Simulation summary

PdNiGe2 (Pmn21, No. 31) by PET-OMat-S (machine-learned potential) → atomic volume 15 A^3/atom
ordered Sc0.75Al0.25N (C2/m, No. 12) by PET-MAD-S 1.6 (machine-learned potential) → E_f -2.0 eV per atom
MgTiCu2 (P4/mmm, No. 123) by PET-OMat-S (machine-learned potential) → c44 53.91 GPa
NaH6Al3Se2O14 (R-3m, No. 166) by DFT (PBEsol) → calculated widest DOS gap near the Fermi level E_F 3.228 eV, calculated energy of the lowest unoccupied state relative to the highest occupied state 3.228 eV
gray antimony (Sb), neutral H interstitial, 32-atom cell by PBE+D3(BJ) → DOS near E_F (about ±0.4 eV) 0.261 states/eV per atom
ordered Si0.5Ge0.5 (P3m1, No. 156), (11-20) slab, 7.9 Å film, hydrogen-capped by HSE03 → calculated minimum direct band gap 1.711 eV
zinc-blende tin carbide, (110) slab, 5.3 Å film, hydrogen-capped by DFT (PBEsol) → conduction band minimum below the vacuum level 2.4 eV
rutile stannic oxide (P42/mnm, No. 136) by HSE06@PBE → calculated minimum direct band gap 2.385 eV [experiment: band gap = 3.6 eV (tetragonal)]
lithium hydroxide (P4/nmm, No. 129), 2D slab, 5 layers by PBE+D3(BJ) → conduction band minimum below the vacuum level 1.0 eV
InAl3O6 (R3) by PBE+D3(BJ) → electron effective mass m* 0.35 m_0
khatyrkite (Al2Cu), (100) slab, 6.0 Å film by DFT (PBEsol) → γ_surf 1.5 J/m²
L21-TiNi2Al, neutral vacant Ni site, 32-atom cell by DFT (r2SCAN) → DOS near E_F (about ±0.4 eV) 0.760 states/eV per atom
SiSn (P3m1), P substituting for Si (next to 4 Si), 1 in 12 by PET-OMAD-S (machine-learned potential) → substitution energy 0.3 eV
β-gallia, (100) slab, 6.0 Å film by HSE06@PBE → conduction band minimum below the vacuum level 4.4 eV [experiment: electron affinity = 4 eV (single crystal, (100) face, photoemission spectroscopy)]
VNbC2 (P-6m2), (11-20) surface, 8.8 Å film by PET-OMat-S (machine-learned potential) → γ_surf 2.3 J/m²
cubic KBH4 (F-43m), (001) surface, 10.0 Å film by DFT (PBE) → γ_surf 0.1 J/m²
Ag3In4Sb (Pm, No. 6) by MACE-MPA-0 (machine-learned potential) → modulus of rigidity (Hill average) 7.23 GPa, VRH Young's modulus 20.47 GPa
fluorite-type SrCl2 (Fm-3m) by DFT (r2SCAN) → lattice parameter a 6.994 Å, density 3.077 g/cm³, average distance from each atom to its closest neighbor 3.029 Å, minimum atomic pair distance r_min 3.029 Å [experiment: a = 6.99 Å (CaF2 type), density = 3.05 g/cm³ (288 to 298 K)]
AlBNP (P-6m2), C substituting for N, 1 in 12 by PBE+D3(BJ) → lattice parameter a 3.173 Å, cell parameter along the c axis 6.453 Å, mean dopant-site bond length (CN = 3) 1.927 Å, per-atom volume change ΔV/V_0 0.073 %
ordered Sn0.75Si0.25S2, neutral Si antisite on the Sn site (site 1 of 2) in a sheet, 24-atom cell, from the pure elements by PET-OMat-S (machine-learned potential) → E_form -0.2 eV
MgZnSe2 (P63mc), Sb substituting for Mg, 12.5% Sb by vdW-DF-C09 (remark: doubtful: the moment doesn't fit the electron count, so bands are partly filled on this k-mesh) → total magnetic moment per cell 0.889 Bohr magnetons, largest on-site spin moment 0.492 Bohr magnetons
ordered TiGa0.5Al0.5 (Pmmm, No. 47), (110) slab, 6.9 Å film by DFT-LDA → electron work function 4.5 eV
GeSiO4 (Cmmm), (100) surface, 9.2 Å film by DFT (PBE) → conduction band minimum below the vacuum level 5.4 eV
Ga3PAs2 (P3m1, No. 156), Ge replacing P, under +0.5% of biaxial strain in the (0001) plane ({111} on the underlying cubic axes), 1 in 4 by DFT (PBE) → lattice parameter a 4.025 Å, cell parameter along the c axis 9.849 Å, mean dopant-site bond length (CN = 4) 2.460 Å, per-atom volume change ΔV/V_0 0.687 %
ordered Hf0.5Ti0.5O2 (Pmc21, No. 26), (110) slab, 3.6 Å film by DFT-LDA (remark: doubtful: it includes the strain energy of another functional's geometry) → γ_surf 0.6 J/m²
HfNbO4 (Pmmn, No. 59) by DFT (r2SCAN) → E_f -3.1 eV per atom
WS2 (P63/mmc), sheet, 5 layers by HSE06@PBE → calculated band gap 1.5 eV [experiment: WS2 (P63/mmc): optical gap = 1.98 eV (nanostructure, 1 layer, room-temperature photoluminescence)]
Hf6ZrTiO16 (Amm2) by DFT (PBE) (remark: doubtful: it includes the strain energy of another functional's geometry) → E_f -3.3 eV per atom
SnSiGe2 (R3m), (11-20) surface, 4.2 Å film, hydrogen-capped by DFT (PBE) → VBM depth below vacuum 5.0 eV
bcc gold by PBE+D3(BJ) (remark: doubtful) → DOS near E_F (about ±0.2 eV) 0.279 states/eV per atom
lithium metaaluminate (P41212, No. 92), (001) slab, 6.3 Å film by HSE06@PBE → conduction band minimum below the vacuum level 2.2 eV
TaNbMo2Al12 (Pmmm, No. 47), W replacing Mo, 1 in 4 by DFT (r2SCAN) → lattice parameter a 3.756 Å, unit-cell edge length b 7.747 Å, cell parameter along the c axis 8.395 Å, mean dopant-site bond length (CN = 12) 2.776 Å, per-atom volume change ΔV/V_0 -0.044 %